At the r2SCAN level, Re2CrCa2O12 (C2/c, monoclinic) shows a shear modulus of 24 GPa and a Young's modulus of elasticity of 62 GPa.

At the r²SCAN+rVV10 level, Mn3Sb2S6 (Cmc2_1, orthorhombic) shows a calculated VBM–CBM gap of 1.21 eV.

At the strained cells' stresses (r²SCAN) level, BiCu3La3Sb3 (C2, monoclinic) shows a longitudinal modulus used as AMSET input of 136 GPa.

At the r²SCAN+rVV10 level, Li2C2 (Immm, orthorhombic) shows a bulk modulus of 45 GPa. Experimentally, it has a bulk modulus of 39 GPa (powder, synchrotron XRD in a diamond anvil cell).

According to Boltzmann equation in r²SCAN, SnHfO4 (P2_1/c, monoclinic) has a wave-like tunneling fraction of the lattice thermal conductivity at 300 K from the Boltzmann transport equation with r2SCAN of 3.82 %, a ratio of maximum to minimum directional lattice thermal conductivity at 300 K from the Boltzmann transport equation with the r2SCAN functional of 1.32, a κ_lat along the lowest-conductivity axis (T = 300 K, BTE, r²SCAN) of 9.37 W m-1 K-1, a mean ratio of phonon line width to phonon frequency at 300 K (DFT-BTE, r2SCAN) of 1.09 % and an avg. lattice thermal conductivity (LTC) at 300 K with the r2SCAN meta-GGA of 11.0 W m-1 K-1.

According to PBEsol, Y6Ca2SbSe7 (Fm-3m, cubic) has a formation energy from the elements of -1.82 eV per atom.

According to r²SCAN+rVV10, Ca2SrGeS4 (Cm, monoclinic) has a bulk modulus of 52 GPa.

According to PBEsol, a (10-10)-oriented surface of TiAgS2 (P6_3/mmc, hexagonal) has a surface energy σ of 0.45 J/m^2.